| Formula | Space group | Case | Theory | Remark | Theoretical widest gap in the density of states around EF [eV] | Theoretical energy gap between occupied and unoccupied states [eV] | observed |
|---|---|---|---|---|---|---|---|
| BiInNa2I6 | R3 | Hf atom occupying a Bi lattice site (Hf(Bi)), 1 in every 4 substituted | r²SCAN+D3(BJ) | - | 1.681 | 0.000 | - |
| ordered Sn0.0625Ge0.125Si0.8125 | P-42m | P atom occupying a Ge lattice site (P(Ge)) (site 1 of 2), 1 in every 4 substituted | hybrid DFT (HSE06) | - | 0.857 | 0.000 | - |
| Mn3Cs2Se4 | Ibam | Bi atom occupying a Mn lattice site (Bi(Mn)) (site 1 of 2), 1 in every 12 substituted | DFT (r2SCAN) | not the ground state | 0.557 | 0.456 | - |
| ordered Sr0.75Ca0.25S | Cmmm | - | DFT (r2SCAN) | - | 2.872 | 2.872 | - |
| β-InSe | P63/mmc | - | HISS | - | 1.558 | 1.558 | band gap = 1.34 eV (12 K, photoluminescence) |
| NiAs-type magnesium telluride | P6_3/mmc | - | HSE06+SOC | - | 1.273 | 1.273 | MgTe (F-43m): band gap = 3.5 eV (quoted in the Experimental column of Table 1) |
| S | P3221 | Cd substituting for S (site 1 of 2), 5.56% Cd | HSE06+D3(BJ) | - | 2.019 | 2.019 | undoped S (Fddd): band gap = 2.65 eV (direct) |
| TlGe3SbTe5 | Cm | Bi atom occupying a Te lattice site (Bi(Te)) (site 3 of 5), 1 in every 15 substituted | DFT (r2SCAN) | - | 0.441 | 0.000 | - |
| Al2Fe3W2 | R3m | - | r²SCAN+rVV10 | - | 0.213 | 0.213 | - |
| KRb2At3 | P-3m1 | neutral K-site vacancy (V(K)), simulation box of 24 atoms | DFT (r2SCAN) | - | 3.591 | 0.000 | - |
| ordered AlAs0.25Sb0.75 | P3m1 | neutral antisite Al on the As sublattice (Al(As)), simulation box of 72 atoms | DFT (r2SCAN) | doubtful: the moment doesn't fit the electron count, so bands are partly filled on this k-mesh | 0.287 | 0.000 | - |
| AlInO3 | R3 | - | hybrid DFT (HSE06) | - | 4.340 | 4.340 | - |